First-principles data

r2SCAN+rVV10 predicts that MgO [Fm-3m] has an electron effective mass of 0.37 m_e.

PET-MAD-S 1.6 (machine-learned potential) predicts that B2 PdIn (-1.5% [001] uniaxial strain) has a volume of 17.5 Å³/atom.

PBE predicts that YGaAl2N4 [P-42m] has a lowest optical phonon at the zone centre (negative if imaginary) of 167.3 cm⁻¹.

PBEsol predicts that In2GaAlO6 [Cm] (+2% biaxial strain parallel to (001), zero out-of-plane strain) has an electron effective mass of 0.20 m_e.

PBE gives BaCaSn2O6 [P4/mmm] a bulk modulus of 140 GPa.

PET-MAD-S 1.6+D3(BJ) (machine-learned potential) predicts that YSc2InN4 [R3m] has an elastic constant C44 of 108.8 GPa.

LDA gives NbCo [Pm-3m] a density of states within about 0.2 eV of the Fermi level of 1.686 states/eV per atom, a mean Fermi velocity of 3.509 10⁵ m/s and a largest spin moment on one atom of 0.000 μB.

PBE gives Fe3Ni2 [C2/m] (under uniaxial strain of -2.25% in the [001] direction, other dimensions fixed) a computed band gap of 0.00 eV.

PBEsol gives rutile HfO2 [P42/mnm] (+1.6% biaxial strain parallel to (001), zero out-of-plane strain) a hole mass (harmonic mean over directions) of 2.073 m_e, an energy relative to the unstrained cell of 8.642 meV/atom and a mean in-plane stress, positive in tension of 7.163 GPa.

r²SCAN gives rock salt BN a computed band gap of 1.05 eV. In the lab, BN (phase not stated) shows a band gap of 6.4 eV (300 K, indirect).

revPBE predicts that body-centered cubic Mo has a volume of 16.0 Å³/atom. As measured, it has a volume of 15.58 Å³/atom (diffraction).

HSE06 predicts that Li2BiNbO6 [R-3] has a computed band gap of 2.81 eV.

PBEsol gives a two-dimensional (2D) nanosheet of GaTe (remark: doubtful) an electron affinity of 3.85 eV.

PBEsol gives Sr2TiMnO6 [P4/mmm] (remark: not the ground state) a formation energy of -2.83 eV/atom.

RPBE gives a two-dimensional (2D) nanosheet of ScSbSe2Te (+0.5% equibiaxial in-plane strain) an energy relative to the unstrained cell of 0.313 meV/atom and a mean in-plane stress, positive in tension of 0.426 N/m.

SevenNet-0 (machine-learned potential) gives Pb2HfNbO6 [Pmm2] a volume of 14.3 Å³/atom.

PBE gives α-NaMnO2 [C2/m] (remark: not the ground state) a density of 4.016 g/cm³, a mean distance to the nearest neighbour of 2.041 Å, a lattice constant a of 5.890 Å, a lattice constant b of 2.869 Å, a lattice constant c of 5.928 Å and a β of the conventional cell of 114.8 °. As measured, it has a = 5.672, b = 2.856, c = 5.807 Å (powder X-ray diffraction, on the paper's own axes). As measured, NaMnO2 (β, Pmmn) has a density of 4.2 g/cm³.

r²SCAN predicts that Si6GeC5 [P31m] (+3% [11-20] uniaxial strain) (remark: doubtful) has an energy relative to the unstrained cell of 12.68 meV/atom.

r²SCAN predicts that CSi7 [Amm2] (under biaxial strain of +2.4% in the (100) plane) has a volume of 18.1 Å³/atom.

SevenNet-0 (machine-learned potential) predicts that Ba4TiSnO8 [C2/m] has a bulk modulus of 94 GPa.

PBE+D3(BJ) gives I-AuBr [I41/amd] (under biaxial strain of -1% in the (110) plane) a lowest optical phonon at the zone centre (negative if imaginary) of 10.93 cm⁻¹ and a mean electronic relative permittivity of 5.690.

SevenNet-l3i5 (machine-learned potential) predicts that MnCoPdNi [Pmm2] (+2% biaxial strain in the (010) plane) (remark: doubtful: it relaxed to a cell whose proportions differ from the given one's by over 8%) has a volume of 12.4 Å³/atom.

PBE gives vacancy-ordered double perovskite Cs2SnCl6 [Fm-3m] an electron effective mass of 0.68 m_e.

PBEsol predicts that delafossite LuAgO2 (+1.5% [11-20] uniaxial strain) has an energy relative to the unstrained cell of 1.439 meV/atom and a uniaxial stress, positive in tension of 2.183 GPa.

SevenNet-l3i5 (machine-learned potential) predicts that BaGa2Si2O8 [P-3] has a shear modulus (Hill average) of 31.37 GPa, a Young's modulus (Hill average) of 83.12 GPa, an elastic constant C11 of 140.2 GPa, an elastic constant C12 of 66.66 GPa, an elastic constant C13 of 49.70 GPa and an elastic constant C33 of 109.4 GPa.

PBE predicts that SrCo3Ni2As3 [Cmcm] has a magnetic moment of 0.00 μB/atom.

AM05 gives Si5C3Ge2 [R3m] (pressure: 1.5 GPa) a volume of 15.2 Å³/atom.

PBEsol predicts that cubic SrTiO3 [Pm-3m] (cell parameters taken from CaTiO3) has a shear modulus (Hill average) of 131.0 GPa, a Young's modulus (Hill average) of 327.9 GPa, an elastic constant C11 of 415.4 GPa, an elastic constant C12 of 122.6 GPa and an elastic constant C44 of 121.6 GPa. In the lab, SrTiO3 (perovskite, Pm-3m) shows a shear modulus of 117 GPa (isotropic aggregate value). In the lab, unstrained SrTiO3 (Pm-3m) shows a Young's modulus of 285 GPa and a C44 of 124 GPa (single crystal). In the lab, unstrained SrTiO3 (cubic perovskite, Pm-3m) shows a C11 of 316 GPa. In the lab, unstrained SrTiO3 (cubic, Pm-3m) shows a C12 of 103 GPa (single crystal, 298 K, adiabatic).

PBE predicts that Mn6AlBSb [P-6] has a computed band gap of 0.00 eV.

HSE06@PBE predicts that ordered Si0.5Ge2.5N4 [Pm] (under biaxial strain of +1.5% in the (001) plane) has a computed smallest direct gap of 3.858 eV.

rev-vdW-DF2 predicts that HfSi7C4Ge4 [P3m1] has a density of states within about 0.4 eV of the Fermi level of 0.294 states/eV per atom.

WC predicts that SiGe [I-4m2] has a density of states within about 0.2 eV of the Fermi level of 0.363 states/eV per atom.